| Compound | Space group | System | experiment | Theory | Remark | Result |
|---|---|---|---|---|---|---|
| ZrSeTe | P-6m2 | As_Te, 12.5% As doping | - | DFT-PBEsol | doubtful: the average over energy may be far from the value at the Fermi level itself, and can even change the other way | density of states N(E) averaged over approximately EF ± 0.4 eV 0.551 states/eV per atom |
| famatinite Cu3SbS4 | I-42m | Sn_Sb, 1 out of 4 | - | DFT-PBEsol | - | density of states N(E) averaged over approximately EF ± 0.4 eV 0.339 states/eV per atom |
| SnSTe | P3m1 | N_S (site 1 of 2), 1 out of 8 | - | rev-vdW-DF2 | doubtful: it includes the strain energy of another functional's geometry | substitutional energy 2.70 eV |
| Pd5PtGe3 | Amm2 | (010) surface, 5.8 Å thick film | - | DFT-PBE | doubtful: it includes the strain energy of another functional's geometry | surface energy per unit area 1.33 J/m^2 |
| Ge3Si3N8 | P31c | Al_Si, 1 out of 6 | - | DFT-PBE | - | substitutional energy 1.35 eV |
| 1T-tin(IV) selenide | P-3m1 | atomically thin sheet, 2 layers thick | - | DFT (LDA) | - | valence band maximum below the vacuum level 6.08 eV |
| wurtzite ZnSe | P63mc | (11-20) surface, 6.0 Å film | ZnSe (F-43m): surface energy 0.6 J/m² ((110) face, fracture energy, fracture experiments) | DFT-PBE | doubtful: it includes the strain energy of another functional's geometry | surface energy per unit area 0.29 J/m^2 |
| BeGeAs2 | R3m | (11-20) surface, 3.8 Å film | - | rev-vdW-DF2 | - | EA 4.55 eV |
| GeSiO4 | C2221 | (110) surface, 10.0 Å thick film | - | revTPSS | - | computed VBM–CBM gap 3.98 eV |
| tetragonal zirconium trialuminide | - | (100) surface, 10.0 Å thick film | ZrAl3 (phase not stated): work function 3.31 eV (1400 K, approximate) | DFT-PBE | - | vacuum work function 4.25 eV |
| CaGeSi | R3m | (11-20) surface, 3.9 Å thick film | - | PBE+D3(BJ) | doubtful: it includes the strain energy of another functional's geometry | surface energy per unit area 0.99 J/m^2 |
| ZrTiSe2Te2 | Pm | As_Se (next to 2 Ti and 1 Zr), 1 out of 8 | - | PET-OMAD-S (machine-learned potential) | doubtful: it includes the strain energy of another functional's geometry | substitutional energy 1.41 eV |
| HfPdAl | F-43m | (110) surface, 6.5 Å thick film | - | DFT-PBEsol | - | density of states N(E) averaged over approximately EF ± 0.2 eV 1.072 states/eV per atom |
| Na2PdC2 | P-3m1 | (11-20) surface, 4.5 Å thick film | bulk Na2PdC2 (P-3m1): smallest direct gap 2.09 eV (powder, diffuse reflectance) | HSE06@PBE | - | computed VBM–CBM gap 2.02 eV |
| HfSSe | P21/m | atomically thin sheet, 2 layers thick | - | r2SCAN+D3(BJ) | - | EA 5.02 eV |
| GeSc2Se2Te2 | R3m | P substituting for Se (3-fold site), 1 in 8 | - | DFT (LDA) | - | density of states N(E) averaged over approximately EF ± 0.4 eV 0.156 states/eV per atom |
| TaGeSi | P3212 | (0001) surface, 11.1 Å film | - | DFT-PBEsol | - | surface energy per unit area 2.29 J/m^2 |
| LaYSc2O6 | Cm | - | - | SevenNet-l3i5 (machine-learned potential) | - | V/N 13.6 Å^3/atom |
| Ga5AsSb4 | Cm | - | - | DFT-PBEsol | - | a-axis lattice constant 14.12 angstrom; b-axis lattice constant 4.269 angstrom; c 10.43 angstrom; calculated density 5.537 g/cm^3; average nearest-neighbor distance 2.572 angstrom; conventional-cell β 119.6 degrees |
| Ga6P3As2Sb | P3m1 | - | - | SevenNet-0 (machine-learned potential) | - | C44 21.70 GPa; Poisson's ratio (Hill) 0.320; HV (empirical estimate) 3.784 GPa |
| Ti12Al3InN4 | Im-3m | - | - | MACE-MPA-0 (machine-learned potential) | doubtful: the cell and its end members may not have kept one structure | energy relative to the composition-weighted average of Ti3AlN and Ti3InN in their Pm-3m forms 1.760 meV/atom |
| Li2MnCoAs2 | P-4m2 | Sn_As, 25% Sn doping | - | RPBE | doubtful | density of states N(E) averaged over approximately EF ± 0.4 eV 0.483 states/eV per atom; DOS spin polarization near EF 5.43 %; net spin magnetic moment per cell 3.492 Bohr magnetons; maximum site-projected spin moment 2.680 Bohr magnetons |
| fcc gold | - | (111) surface, 14.2 Å thick film | Au (Fm-3m): mean surface energy 1.41 J/m² (near melting point) | PET-MAD-S 1.6 (machine-learned potential) | - | surface energy per unit area 0.83 J/m^2 |
| Sn3SiGe4 | P3m1 | V_Sn⁰ (site 1 of 3), supercell size: 32 atoms | - | DFT-PBE | - | average outward breathing displacement of the defect's nearest neighbours -0.327 angstrom; maximum change in position of a host atom 0.392 angstrom |
| Ru2IrNi2Al5 | P4mm | (110) surface, 6.3 Å thick film | - | DFT-PBEsol | - | vacuum work function 4.87 eV |
| Zr2N | P42/mnm | O_N, 1 out of 8 | - | DFT-PBEsol | - | density of states N(E) averaged over approximately EF ± 0.4 eV 0.501 states/eV per atom |
| Ta2WRu | P4/mmm | (110) surface, 9.0 Å film | - | WC | - | vacuum work function 4.47 eV |
| MnP-type platinum silicide | - | - | - | WC | - | density of states N(E) averaged over approximately EF ± 0.4 eV 0.235 states/eV per atom |
| rutile-type tungsten dioxide | - | (001) surface, 6.8 Å thick film | WO2 (P21/c): work function 4.95 eV | DFT-PBE | - | vacuum work function 4.03 eV |
| sphalerite-type cadmium selenide | - | (110) surface, 11.0 Å thick film | CdSe (phase not stated): ionisation energy 6.62 eV (single crystal, (110) face, 1x1 surface) | DFT-PBE | - | valence band maximum below the vacuum level 5.67 eV |
| K2AgTaS4 | Fddd | (010) surface, 13.5 Å thick film | - | DFT (LDA) | doubtful: it includes the strain energy of another functional's geometry | surface energy per unit area 0.25 J/m^2 |
| Li2Au5 | C2/m | (100) surface, 9.4 Å thick film | - | DFT-PBE | - | density of states N(E) averaged over approximately EF ± 0.2 eV 0.265 states/eV per atom |